DFT results

Compound & Space group & Case & observed & Functional & Remark & Result \\
\hline
CGe$_{4}$Si$_{14}$Sn & P1, No. 1 & - & - & GFN1-xTB (tight binding) & - & reciprocal of the direction-averaged inverse hole effective mass 0.334 m0; formation energy referenced to the P1 phases of Ge$_{2}$CSi$_{7}$ and SnGe$_{2}$Si$_{7}$ -6.209 meV atom⁻¹ \\
marcasite iron ditelluride & - & - & - & DFT (LDA) & doubtful & density of states N(E) averaged over approximately E$_{F}$ ± 0.2 eV 0.128 states/eV per atom \\
AsCuSiZr & P4/nmm, No. 129 & - & a = 3.674, c = 9.571 Å & DFT (r2SCAN) & - & cell parameter a 3.651 Å; c 9.712 Å \\
HfSe$_{4}$Zr & C2/m, No. 12 & ultrathin sheet, number of layers: 1 & - & DFT (LDA) & - & calculated minimum vertical band gap 0.322 eV \\
In$_{2}$STe & - & ultrathin sheet & - & PBE+D3(BJ) & - & mixing energy relative to isostructural InS and InTe sheets 4.806 meV atom⁻¹ \\
AsGa$_{2}$N & P3m1, No. 156 & (11$\bar{2}$0) slab, 3.6 Å thick film & - & DFT (PBEsol) & - & calculated energy gap 2.03 eV \\
MoTaW & Fmm2, No. 42 & (1 0 0) slab, 6.4 Å thick film & - & DFT (PBEsol) & - & surface energy 3.88 J/m^2 \\
CdCr$_{4}$MgSe$_{8}$ & F$\bar{4}$3m, No. 216 & - & - & LAK & - & magnetization M 0.86 μB/atom \\
BiSbSe3 & - & I substituting for Se (next to 3 Sb) in a sheet, 1 in 21 & - & DFT (PBEsol) & - & calculated max. energy gap near E$_{F}$ 0.575 eV; calculated gap between the highest occupied and lowest unoccupied levels 0.000 eV \\
MoFe2B4 & Immm & (001) surface, 12.5 Å film & - & DFT (PBEsol) & - & magnetization M 0.32 μB/atom \\
hcp elemental ruthenium & P6$_{3}$/mmc, No. 194 & (10$\bar{1}$0) slab, 9.3 Å thick film & - & DFT (LDA) & - & surface energy 3.61 J/m^2 \\
TiW$_{2}$ & P$\bar{3}$m1, No. 164 & (11$\bar{2}$0) slab, 6.7 Å thick film & - & DFT (PBE) & doubtful: it includes the strain energy of another functional's geometry & surface energy 2.76 J/m^2 \\